First-principles data

Compound & Space group & Functional & Result & experiment \\
\hline
Sn2NbCl8 & C2/m & r2SCAN+rVV10 & mean Bader basin volume (Sn) 23.0 Å³; mean Bader basin volume (Nb) 12.2 Å³; mean Bader basin volume (Cl) 30.4 Å³ & - \\
hexagonal ferric arsenate (FeAsO4) & P6422, #181 & r2SCAN+U & largest spin moment within a sphere 3.83 μB & FeAsO4 (P21/c): ordered moment = 4.01 μB (for Fe, 4.2 K, time-of-flight neutron powder diffraction) \\